Calculated properties

Calculations on Ta₃W₂C₅ [Immm] with DFT-r2SCAN yield an average DOS within approximately ±0.2 eV of the Fermi level of 0.378 states/eV per atom.
Calculations on B20 RuSi (under 4.5 GPa pressure) with DFT-PBE yield a computed lowest direct bandgap of 0.323 eV. As measured, RuSi (P213) at ambient pressure has a band gap of 0.26 eV (electrical transport).
Calculations on ordered Na₀.₅Li₀.₅Cl [P4/mmm] (-1.5% biaxial strain parallel to (001)) with DFT-PBE yield a total energy per atom referenced to zero strain of 1.943 meV atom⁻¹ and a mean in-plane stress (negative in compression) of -0.957 GPa.
With DFT (LDA), we obtain for LiAuSb [P4₂/mmc] an average DOS within approximately ±0.4 eV of the Fermi level of 0.392 states/eV per atom and an energy per atom referenced to the F-43m atomic arrangement of 79.52 meV atom⁻¹.
Calculations on LiMgPtSn [F-43m] with DFT-PBEsol yield an average DOS within approximately ±0.2 eV of the Fermi level of 0.270 states/eV per atom, a mean Fermi speed of 9.738 10⁵ m/s, a Hill-averaged shear modulus GH of 45.67 GPa, an E_Hill of 118.5 GPa, an elastic modulus C11 of 125.7 GPa and an elastic modulus C12 of 83.79 GPa.
With WC, we obtain for Sr₂SbTaO₆ [P4/mmm] (under 8 GPa pressure) a computed energy gap of 0.00 eV.
Calculations on TaNbV₂Ni₂ [Amm2] with DFT-PBE yield a maximum spin magnetic moment on a single atom of 0.000 μB.
With DFT-PBE, we obtain for InAlN2 [P-6m2] (at 16 GPa) a cell volume per atom of 11.9 Å³ per atom.
With DFT-PBEsol, we obtain for FePdNiPt [P4/mmm] (remark: doubtful: the average over energy may be far from the value at the Fermi level itself, and can even change the other way) an average DOS within approximately ±0.2 eV of the Fermi level of 0.942 states/eV per atom.
With DFT-PBEsol, we obtain for NaFeAs [P4/nmm] (+2.4% biaxial strain in the (001) plane, other dimensions held) an average DOS within approximately ±0.2 eV of the Fermi level of 0.477 states/eV per atom, a total energy per atom referenced to zero strain of 8.828 meV atom⁻¹ and a mean in-plane stress (negative in compression) of 3.569 GPa.
Calculations on La4S5O [Cm] (-1.2% biaxial strain in the (001) plane) with DFT-PBE yield a longest S bond length in the first coordination shell of 3.426 Å and a perpendicular strain ε⊥ along the (001) normal of 1.323 %.
With SCAN, we obtain for Sn₃PtS₈ [P-3m1] (remark: doubtful: it includes the strain energy of another functional's geometry) a ΔEf of -0.45 eV atom⁻¹.
With DFT-PBE, we obtain for orthorhombic NiGe [Pnma] (remark: doubtful: it includes the strain energy of another functional's geometry) a ΔEf of -0.28 eV atom⁻¹.
With vdW-DF-cx, we obtain for Heusler TiFe₂Sn [Fm-3m] (-2.4% biaxial strain parallel to (001)) a cell volume per atom of 13.1 Å³ per atom. In experiments on unstrained TiFe2Sn (Fm-3m), the volume is 14.01 Å³/atom (diffraction).
With rev-vdW-DF2, we obtain for In₅ScN₆ [Cm] a reciprocal of the direction-averaged inverse hole effective mass of 0.251 m₀.
Calculations on VNb₅C₆ [R32] (under 3 GPa pressure) with DFT-PBE yield an average DOS within approximately ±0.4 eV of the Fermi level of 0.773 states/eV per atom.